Relaxed structures from a DFT study of interstitial Li in ZrO2 (P21/c)

They can include metastable forms and reference structures, such as a clean host or a free molecule. Learned potentials proposed many of the starting structures, and made any amorphous part.

A periodic cell (LiO48Zr24, charge +1), relaxed in r2SCAN with forces of up to 0.11 eV/Å left:
73
Lattice="6.0144 -5.2253 -5.2696 6.0144 5.2253 -5.2696 3.4302 0 10.5104" pbc="T T T"
O 8.524 0.882 -7.068
Zr 10.235 -0.224 -6.776
Zr 7.343 -2.83 -6.383
Zr 7.365 2.421 -6.375
O 9.075 -1.761 -6.085
O 10.922 1.26 -5.37
O 6.271 -1.263 -5.192
O 11.407 -1.287 -5.157
O 6.259 3.973 -5.144
O 8.122 1.779 -4.45
O 8.074 -3.505 -4.43
Zr 9.845 -2.376 -4.153
Zr 9.869 2.818 -4.176
Zr 6.96 0.225 -3.791
Zr 6.786 -5.019 -3.66
Zr 12.078 0.209 -3.744
O 8.685 -0.843 -3.489
O 5.367 1.335 -2.782
O 10.5 1.341 -2.753
O 5.293 -3.869 -2.718
O 5.902 -1.387 -2.599
O 10.986 -1.351 -2.528
O 5.807 3.871 -2.508
O 7.635 -4.401 -1.794
O 7.646 0.834 -1.82
O 12.824 0.858 -1.829
Zr 4.401 -0.258 -1.683
O 2.548 0.821 -1.745
Zr 14.552 -0.224 -1.554
Zr 9.409 -0.217 -1.535
Zr 6.505 -2.843 -1.091
Zr 6.489 2.381 -1.106
O 8.251 -1.776 -0.854
O 8.23 3.45 -0.875
O 3.086 -1.651 -0.798
O 4.84 1.206 -0.123
O 10.059 1.266 -0.133
O 5.441 -1.286 0.065
O 10.559 -1.268 0.094
Li 2.898 0.218 0.163
O 7.243 -3.481 0.822
O 12.387 1.748 0.788
O 7.208 1.754 0.799
Zr 8.986 -2.397 1.086
Zr 8.974 2.825 1.078
Zr 6.066 0.206 1.516
Zr 11.209 0.219 1.501
O 2.644 -0.801 1.739
O 7.808 -0.856 1.774
O 12.953 -0.857 1.792
O 7.802 4.352 1.789
O 9.659 -3.883 2.51
O 4.472 1.342 2.508
O 9.637 1.354 2.487
O 4.951 -1.347 2.716
O 10.129 -1.346 2.714
O 10.128 3.884 2.726
O 6.805 0.863 3.433
Zr 3.388 -0.215 3.723
Zr 8.555 -0.207 3.7
Zr 5.625 -2.834 4.141
Zr 5.622 2.385 4.148
O 7.37 -1.752 4.394
O 7.367 3.467 4.425
O 9.188 -3.96 5.145
O 4.051 1.256 5.142
O 9.228 1.282 5.113
O 4.532 -1.268 5.363
O 6.372 1.74 6.087
Zr 8.121 -2.411 6.293
Zr 8.097 2.828 6.334
Zr 5.194 0.204 6.789
O 6.954 -0.877 7.021
